First-principles data

Q: What does HSE06@PBE give for the (11-20) surface of InGaAlAs3 (P3m1) (8.3 Å film)?
A: The electron affinity χ is 3.69 eV.

Task: estimate the DFT (PBEsol) result for L12 FePt$_3$ (Pm-3m).
Answer: density of states within about 0.4 eV of the Fermi energy 1.085 states/eV per atom, DOS spin polarization near E$_F$ -40.03 % and largest atomic spin magnetic moment 3.263 μB
As measured, FePt3 (Pm-3m) has an ordered moment of 3.3 μB (Cu3Au type, for Fe, 0 K, saturation moment).

Task: estimate the DFT (PBEsol) result for the (1 0 0) facet of ordered In$_{0.5}$Al$_{0.5}$N (Pna2$_1$) (8.6 Å slab).
Answer: calculated electronic band gap 1.06 eV
Experimentally, In0.5Al0.5N (alloy, wurtzite, P63mc) has an optical gap of 2.56 eV (film, sputtered on sapphire, degenerate n-type 10^20-10^21 cm-3, Burstein-Moss shifted).

Task: estimate the DFT (PBE) result for Mo4SOSe3Te3 (Pm).
Answer: density of states within about 0.4 eV of the Fermi energy 0.323 states/eV per atom

Q: What does PET-OMat-S (machine-learned potential) give for TaPb$_2$SiGe$_4$ (P-42m)?
A: The atomic volume is 28.2 Å³/atom.

Q: What does DFT (PBE) give for the (1 0 0) facet of FeGa$_3$ (P4$_2$/mnm) (12.4 Å slab) (remark: doubtful: it includes the strain energy of another functional's geometry)?
A: The surface energy σ is 1.77 J/m².

Q: What does vdW-DF-C09 give for an Ag-for-Ca substitution (AgCa) (site 1 of 3) in CaZnO$_2$ (P3m1) (1/12 substitution)?
A: The net spin magnetization integrated over the cell is 1 μB and the largest atomic spin magnetic moment is 0.326 μB.

Task: estimate the DFT (PBEsol) result for CoNiTi$_2$O$_6$ (R3) (remark: not the ground state).
Answer: formation energy -2.12 eV per atom

Task: estimate the DFT (PBEsol) result for ordered Si$_{0.875}$Ge$_{0.125}$ (P-43m).
Answer: highest phonon frequency at q = 0 for the cell used in the calculation 497.9 cm-1 and ΔH$_{mix}$ from the Fd-3m end members Ge and Si 4.089 meV/atom

Task: estimate the DFT (PBEsol) result for BiSb$_3$ (R3m) (remark: doubtful).
Answer: density of states within about 0.2 eV of the Fermi energy 0.061 states/eV per atom

Q: What does WC give for a substitutional Zn impurity (ZnAg) in 3C-Ag (1/27 substitution) (remark: doubtful: it includes the strain energy of another functional's geometry)?
A: The substitution energy E$_{sub}$ is -0.32 eV.

Q: What does DFT (PBEsol) give for the (010) surface of VWCo2Si2 (Pmc21) (13.6 Å film)?
A: The work function Φ is 4.47 eV.

Q: What does optB88-vdW give for Sn substituting for In in AlIn2GaO6 (P-6m2) (1 in 6) (remark: doubtful: it includes the strain energy of another functional's geometry)?
A: The substitution energy E$_{sub}$ is 0.89 eV.

Q: What does revPBE give for a two-dimensional structure of TiS$_3$ (P2$_1$/m) (N = 2 layers)?
A: The electron affinity χ is 5.06 eV.

Q: What does PBE+D3(BJ) give for a F-for-S substitution (FS) (site 2 of 3) in ordered MoS$_{1.5}$Se$_{0.5}$ (P3m1) (1/12 substitution)?
A: The net spin magnetization integrated over the cell is 0.999 μB and the largest atomic spin magnetic moment is 0.275 μB.

Task: estimate the HSE06@PBE result for the (010) surface of GeSi2N4 (P21/m) (4.5 Å film).
Answer: calculated electronic band gap 1.76 eV

Q: What does DFT (PBEsol) give for N substituting for O (site 3 of 3) in Ruddlesden–Popper Sr3V2O7 (I4/mmm) (7.14% N)?
A: The cell length a is 3.796 Å, the c lattice constant is 20.23 Å, the average nearest-neighbor distance at the 2-coordinate dopant site is 1.842 Å and the volume change per atom is 0.221 %.

Task: estimate the DFT (PBE) result for the (0 1 0) facet of CdHgZnTe$_3$ (Imm2) (11.4 Å slab).
Answer: calculated minimum direct band gap 0.905 eV

Task: estimate the mBJ result for tausonite (SrTiO$_3$).
Answer: calculated largest energy gap near the Fermi level 2.843 eV and calculated HOMO-LUMO energy gap ΔE$_{HL}$ 2.843 eV
Experiment gives SrTiO3 (Pm-3m) a band gap of 3.2 eV (cubic perovskite).

Task: estimate the PBE+D3(BJ) result for the neutral Se vacancy (VSe) (3-fold site) in BiSbSeTe$_2$ (P1) (supercell of 30 atoms).
Answer: mean radial displacement of the defect's first coordination shell (positive outward) -0.150 Å and maximum host-atom displacement 0.562 Å

Task: estimate the PBE0@PBE result for ordered W$_{0.25}$Mo$_{0.75}$S$_{1.5}$Se$_{0.5}$ (P3m1).
Answer: calculated largest energy gap near the Fermi level 1.615 eV and calculated HOMO-LUMO energy gap ΔE$_{HL}$ 1.615 eV

Task: estimate the MACE-MPA-0 (machine-learned potential) result for a neutral native As interstitial (As$_{i}$) in ordered Fe$_2$Sb$_{0.5}$As$_{0.5}$ (P4mm) (24 atoms per supercell, pure elements as reference).
Answer: ΔE$_f$ 0.40 eV

Task: estimate the DFT (PBEsol) result for a substitutional Pd impurity (PdCo) in hcp Co (P6$_3$/mmc) (1/36 substitution).
Answer: density of states within about 0.4 eV of the Fermi energy 0.951 states/eV per atom, DOS spin polarization near E$_F$ -51.83 %, net spin magnetization integrated over the cell 56.7 μB and largest atomic spin magnetic moment 1.695 μB

Q: What does PBEsol+D3 give for the (1 0 0) facet of ordered CdS$_{0.8}$Se$_{0.2}$ (Imm2) (4.2 Å slab) (remark: doubtful: it includes the strain energy of another functional's geometry)?
A: The surface energy σ is 0.57 J/m².

Task: estimate the BLYP result for the (110) surface of Lu2Si2O7 (C2/m) (5.3 Å film).
Answer: calculated electronic band gap 3.47 eV
In the lab, bulk Lu2Si2O7 (C2/m) shows an optical gap of 7.15 eV (10 K, exciton peak in synchrotron VUV luminescence excitation).

Task: estimate the PET-OMat-S (machine-learned potential) result for a neutral Al-on-Sc antisite (site 1 of 2) in Sc4AlN5 (R-3m) (40-atom cell, from the pure elements).
Answer: ΔE$_f$ 1.99 eV

Q: What does DFT (PBEsol) give for ordered Na$_{0.5}$Li$_{0.5}$Cl (P4/mmm)?
A: The static dielectric constant ε$_0$ is 60.2.

Task: estimate the DFT (PBE) result for SrZn4Cu (Cmmm).
Answer: density of states within about 0.4 eV of the Fermi energy 0.433 states/eV per atom

Task: estimate the PW91 result for the (1 0 0) facet of tetragonal SnP (7.6 Å slab).
Answer: work function Φ 4.65 eV

Task: estimate the PET-OMAD-S (machine-learned potential) result for In2PBr (Pmn21).
Answer: bulk modulus B 28 GPa

Task: estimate the DFT (PBE) result for a N-for-O substitution (NO) in LiCuAg$_6$O$_4$ (C2) (1/8 substitution).
Answer: cell length a 8.443 Å, unit-cell parameter b 9.832 Å, c lattice constant 5.785 Å, average nearest-neighbor distance at the 5-coordinate dopant site 2.080 Å and volume change per atom 0.162 %

Q: What does DFT (PBE) give for the (0 0 1) facet of CsI (Fm-3m) (11.4 Å slab) (remark: doubtful: it includes the strain energy of another functional's geometry)?
A: The surface energy σ is 0.06 J/m².